First-principles data

Crystal  Space group  Case  measured  Method  Remark  Calculated electronic band gap [eV]
Hf2Ag2ZnF14  No. 12  under 2.5 GPa pressure  -  hybrid DFT (HSE06)  -  0.95
AlTi  No. 12  -  AlTi (phase not stated): band gap 0 eV (metallic, no gap)  SG4  -  0.00
ordered In0.2Ga0.8N  No. 8  -  In0.2Ga0.8N (alloy, P63mc): band gap 2.58 eV (film, 51 nm, band-edge photoluminescence peak)  PBEsol+D3(BJ)  -  1.05
Ge4SiC  No. 156  under 15 GPa pressure  -  GAM  -  0.00
Y2Si2O7  No. 227  -  -  hybrid DFT (HSE06)  -  6.72
Pd4Cd3  No. 148  fixed Pd4In3 cell  -  DFT (PBEsol)  -  0.00
Sc2CI2  No. 164  -  -  HSEsol  -  0.63
MgCl2  -  sheet, -0.5% biaxial strain in its plane  -  evGW0@r2SCAN  doubtful  10.32
VRuNiSi3  No. 25  -  -  hybrid DFT (HSE06)  -  0.00
Sr2AuAsO6  No. 12  under biaxial strain of -1.5% in the (010) plane  -  DFT (PBEsol)  -  1.68
PbSi5Ge6  No. 21  -  -  hybrid DFT (HSE06)  -  0.76
Nb2Co3Cu  No. 166  under biaxial strain of -1% in the (10-10) plane  -  DFT (LDA)  -  0.00
MoNi5Al4  No. 123  under biaxial strain of +1% in the (001) plane  -  hybrid DFT (HSE06)  -  0.00
MgCdZn2O4  Pmm2  -  -  hybrid DFT (HSE06)  -  2.30
Ta2W3Mo2  R-3m  -2% biaxial strain in the (0001) plane  -  HSE12s  -  0.00
MnTiF6  Fm-3m  -  -  hybrid DFT (HSE06)  -  3.60